zinc-blende InP (space group F-43m), (110) surface, 8.4 Å film by HSE06@PBE -> calculated bandgap 1.79 eV [experiment: bulk InP (F-43m): band gap = 1.41 eV]
Ni4MoTi (110) (space group C2/m, monoclinic), thickness t = 7.5 Å by r2SCAN -> calculated bandgap 0.00 eV
CdZnTe2 (space group P3m1) by PBE0@PBE -> calculated bandgap 2.19 eV
zinc-blende boron phosphide by PBEsol -> calculated bandgap 1.12 eV [experiment: band gap = 2.0 eV (adamantine, 300 K)]
MoVTa2O6 (space group R3, rhombohedral) by PBEsol -> calculated bandgap 0.00 eV
ordered CuIn0.5Ga0.5W2O8 (space group C2, monoclinic) by r2SCAN -> calculated bandgap 0.85 eV
tetradymite-type Bi2Te2Se (space group R-3m, rhombohedral), 2D form, 1L by r2SCAN -> calculated bandgap 1.16 eV [experiment: bulk Bi2Te2Se (kawazulite, rhombohedral tetradymite-type, R-3m): band gap = 0.3 eV (single crystal, 295 K, infrared reflectance with Kramers-Kronig analysis)]
silver perrhenate (space group I41/a, tetragonal) by HSEsol -> calculated bandgap 3.05 eV
GaSc3O6 (space group R-3, rhombohedral) by HSE03 -> calculated bandgap 5.86 eV
AlGaInP3 (010) (space group Cm, monoclinic), thickness t = 8.0 Å by HSE06@PBE -> calculated bandgap 2.16 eV
CoP2 (space group P21/c), (100) surface, 10.1 Å film by r2SCAN0 (remark: doubtful: the step to a band edge, which was taken from another method's bands, may not hold here) -> calculated bandgap 1.35 eV [experiment: bulk CoP2 (P21/c): band gap = 0.34 eV (powder, temperature dependence of resistivity)]
zirconium germanate (010) (space group Cmmm, orthorhombic), thickness t = 16.9 Å by HSE06@PBE -> calculated bandgap 2.79 eV
ordered TiSn0.5Ge0.5O4 (space group Immm, orthorhombic) by LDA -> calculated bandgap 1.46 eV
gold, thin film exposing the (001) face, approx. thickness 12 Å, Ta instead of the outermost Au by PBE+SOC -> calculated bandgap 0.00 eV
zinc chloride (space group R-3m, rhombohedral), 2D form, thickness of 4 layers by PBE+D3(BJ) -> calculated bandgap 4.29 eV
niobium monoxide, thin film exposing the (110) face, with a thickness of about 8 Å by r2SCAN -> calculated bandgap 0.00 eV